BeMgSn₂P₄ [I4̄2m, tetragonal] by PET-OMat-S+D3(BJ) (machine-learned potential) => C44 51.20 GPa, Poisson's ratio (Voigt–Reuss–Hill average) 0.270, speed of sound (longitudinal, polycrystalline) 5.618 km/s, aggregate shear-wave velocity V_S 3.154 km/s, elastic Debye temperature θ_D 374.2 K
InAl₄AsPSb₃ [Cm, monoclinic] by PBEsol (remark: doubtful) => hole conductivity effective mass (directional harmonic mean) 0.180 m0
LiCuS [F4̄3m, cubic] by PET-OMat-S (machine-learned potential) => formation energy -0.74 eV atom⁻¹
Ta₄W₂Mo₃ [P3̄m1, trigonal] by r2SCAN => length of lattice vector a 4.538 angstrom, c lattice constant 8.376 angstrom, ρ 15.33 g/cm3, average nearest-neighbor distance 2.735 angstrom
ZrMnCoGe [F4̄3m, cubic], biaxial ε_∥ = +1.5%, (001) plane by B3LYP+SOC => theoretical E_g^dir 1.650 eV, E_strained − E_unstrained 6.679 meV per atom, avg. in-plane stress (+ = tension) 5.011 GPa
RbNaTeCl₆ [P312, trigonal] by PET-OMat-S (machine-learned potential) => mean atomic volume 35.1 Å³ per atom
HfZrTiS6 [P3m1], +1.5% uniaxial strain along [11-20], other dimensions held by HLE17 (remark: doubtful: the cells may differ in a second way, such as a distortion that only some of them made, so their differences needn't come from the stated change) => theoretical bandgap energy 0.55 eV
MnNi₃Ga₂ [P3̄m1, trigonal], biaxial ε_∥ = -1.5%, (0001) plane by SevenNet-0 (machine-learned potential) => mean atomic volume 12.0 Å³ per atom
Mg2CdZn2S5 [I-4m2] by LDA => elastic Debye temperature θ_D 299.7 K
ordered Hf₀.₅Ti₀.₅Al [P4/mmm, tetragonal] by r2SCAN => basal-plane ρλ 8.844 10⁻¹⁶ Ω m², ρλ along the c-axis 10.91 10⁻¹⁶ Ω m²
Nb₂S [P4/nmm, tetragonal] by HSE12s => theoretical bandgap energy 0.00 eV
BaHfIrAl [F4̄3m, cubic] by HSE06 (remark: doubtful: two programs disagree under PBEsol) => formation energy 0.02 eV atom⁻¹
HfZr3Cu2 [P4mm] by PBEsol => formation energy -0.14 eV atom⁻¹
MgHgZnSe₃ [P3m1, trigonal] by PBEsol+D3(BJ) => mean atomic volume 25.0 Å³ per atom
Y2AlSi2 [Immm] by r2SCAN+SOC => mean atomic volume 20.4 Å³ per atom [experiment: volume = 20.17 Å³/atom (diffraction)]
PbZn₃S₄ [P4̄3m, cubic] by PBEsol => theoretical bandgap energy 0.60 eV